PBE+D3(BJ) run on AlB5N6 (P-6m2) finished: V/N = 10 Å³ per atom
DFT-PBEsol run on Zr3PbO4F6 (Fm-3m), at 4 GPa finished: unit cell dimension a = 10.82 angstrom, calculated density = 6.911 g/cm³, average nearest-neighbor distance ⟨d_NN⟩ = 2.164 angstrom, min. O–1NN distance = 2.125 angstrom, distance from oxygen to the furthest atom in its first coordination sphere = 2.125 angstrom, relative volume change = -2.184 %
rev-vdW-DF2 run on SnSeS (P-3m1), on the lattice of MoSeS finished: density of states N(E) averaged over approximately E_F ± 0.4 eV = 0.562 states/eV per atom
DFT-PBE run on Sn2Nb (Fddd), +0.5% uniaxial strain along [010] finished: computed band-gap energy = 0.0 eV; vs measured: unstrained Sn2Nb (Fddd): band gap = 0 eV (a metal, no gap)
CHGNet 0.3.0 (machine-learned potential) run on FeNi3 (I4/mmm), -1.2% biaxial strain in the (001) plane finished: ΔE vs. the undeformed cell = 1.328 meV atom⁻¹, average in-plane stress (σ_xx + σ_yy)/2 (tensile > 0) = -1.482 GPa
BLYP run on karrooite (MgTi2O5) (Cmcm), at 5 GPa finished: computed band-gap energy = 2.9 eV; vs measured: MgTi2O5 (pseudobrookite, Cmcm) at ambient pressure: band gap = 3.4 eV
r2SCAN+rVV10 run on FeMnSr2O6 (P4/mmm) (remark: doubtful: it includes the strain energy of another functional's geometry) finished: E_f = -2.5 eV atom⁻¹
DFT (r2SCAN) run on IrScSb (P-62m) finished: E_f = -0.8 eV atom⁻¹
DFT-PBEsol run on LuBO3 (Pnma), at 3 GPa finished: computed band-gap energy = 4.8 eV
r2SCAN+rVV10 run on In3Ni2 (P-3m1), -1% biaxial strain in the (0001) plane finished: density of states N(E) averaged over approximately E_F ± 0.2 eV = 0.323 states/eV per atom
PET-OMat-S (machine-learned potential) run on Hf6O (P-31c), -1% biaxial strain in the (0001) plane finished: V/N = 19 Å³ per atom
WC run on ordered Hf0.25Ti0.75O2 (P2) finished: computed band-gap energy = 2.8 eV
DFT-PBE run on WSnS5 (I4mm) finished: DOS(E_F) = 0.454 states/eV per atom
rev-vdW-DF2 run on ordered W0.75Mo0.25S0.5Se1.5 (P3m1), +2.4% uniaxial strain along [11-20] (remark: doubtful) finished: average electron effective mass = 0.58 m0
DFT-PBE run on BiIn7Au4 (Amm2), +2.4% biaxial strain in the (100) plane (remark: doubtful) finished: ΔE vs. the undeformed cell = 6.534 meV atom⁻¹
DFT-PBEsol run on W2CO (P-6m2) finished: computed band-gap energy = 0.0 eV
PBE+U run on Mn6K2O7 (P42/mnm) finished: V/N = 15 Å³ per atom
optB86b-vdW run on TlFe3Se3 (P63/m), spins ferromagnetic finished: net magnetization = 0.9 Bohr magnetons per atom
DFT-PBE run on simple cubic Sb finished: V/N = 30 Å³ per atom; vs measured: volume = 31.55 Å³/atom (diffraction)
DFT (r2SCAN) run on VLiH4 (I41md) (remark: not the ground state) finished: net magnetization = 0.3 Bohr magnetons per atom
PET-OMat-S (machine-learned potential) run on TiCaCl5 (C2/c), +1.5% uniaxial strain along [001] finished: V/N = 28 Å³ per atom
DFT-PBE run on AlNaAsI (Fmmm), +0.5% biaxial strain in the (010) plane finished: unit cell dimension a = 6.946 angstrom, unit-cell parameter b = 11.06 angstrom, cell length c = 11.78 angstrom, calculated density = 3.696 g/cm³, average nearest-neighbor distance ⟨d_NN⟩ = 2.775 angstrom, min. Na–1NN distance = 3.391 angstrom
GFN1-xTB (tight binding) run on ordered InP0.75As0.25 (P3m1) finished: V/N = 27 Å³ per atom
DFT-PBEsol run on CdCuAg (Imma) finished: calculated density = 9.588 g/cm³, average nearest-neighbor distance ⟨d_NN⟩ = 2.660 angstrom, unit cell dimension a = 4.945 angstrom, unit-cell parameter b = 5.529 angstrom, average nearest-neighbor distance at the 16-coordinate Cd site = 3.077 angstrom
DFT (r2SCAN) run on MnCuO2 (P-1), at 4.5 GPa finished: distance from oxygen to the furthest atom in its first coordination sphere = 1.929 angstrom, relative volume change = -3.569 %
DFT (r2SCAN) run on CdSnMg2Se4 (P4/mmm) (remark: doubtful: it includes the strain energy of another functional's geometry) finished: E_f = -0.9 eV atom⁻¹
PBE+D3(BJ) run on CdSnTe2 (R3m) finished: V/N = 35 Å³ per atom
DFT-PBE run on ZrSn2S6, sheet, on the lattice of TiSn2S6 finished: CBM depth below vacuum = 5.6 eV
MACE-MPA-0 (machine-learned potential) run on Ir3Ta3Ge2Si (P-6) (remark: without LO-TO splitting) finished: highest optical phonon frequency at Γ = 421 cm^-1
SevenNet-0 (machine-learned potential) run on Zn2CuO3 (P3m1) finished: E_f = -1.1 eV atom⁻¹
PET-OMat-S (machine-learned potential) run on AlB3N2P2 (P-6m2) (remark: doubtful: it includes the strain energy of another functional's geometry) finished: E_f = -0.1 eV atom⁻¹
DFT-PBEsol run on PbSiGe2 (P-4m2) (remark: without LO-TO splitting) finished: highest optical phonon frequency at Γ = 349 cm^-1